With r2SCAN+rVV10, we obtain for Rb2Ag2SnSe4 in C222, orthorhombic a volume of 30 Å³ per atom.
With r2SCAN, we obtain for Sr24V15O60(PO4) in R3m, rhombohedral a volume of 14 Å³ per atom.
With r2SCAN+rVV10, we obtain for vysotskite (PdS) a volume of 17 Å³ per atom. In experiments on it, the volume is 17.07 Å³/atom (diffraction).
With r2SCAN+rVV10, we obtain for TiB in Cmcm, orthorhombic (spin-restricted) a volume of 11 Å³ per atom. Measurements on TiB (Pnma) find a volume of 10.67 Å³/atom (diffraction).
With optB88-vdW, we obtain for TlCa2Cl5 in P2_1/c, monoclinic a volume of 25 Å³ per atom.
With r2SCAN, we obtain for ZrIrBe in Pmma a volume of 14 Å³ per atom.
With r2SCAN, we obtain for CsCuO in I4/mmm, tetragonal a volume of 24 Å³ per atom. In experiments on CsCuO (Ama2), the volume is 25.60 Å³/atom (diffraction).
Calculations on La4GeSe3 in I4/mmm with r2SCAN yield a volume of 29 Å³ per atom.
With r2SCAN, we obtain for ScCu2Si2 in I4/mmm, tetragonal a volume of 14 Å³ per atom.
With r2SCAN+rVV10, we obtain for inverse perovskite Ba3SiO a volume of 30 Å³ per atom.
With r2SCANh, we obtain for Mg24InAl15N32 in P1, triclinic a volume of 11 Å³ per atom.
Calculations on Tl4Si5O12 in C2/c, monoclinic with r2SCAN yield a volume of 17 Å³ per atom. When it is measured, the volume is 16.57 Å³/atom (293 K, diffraction).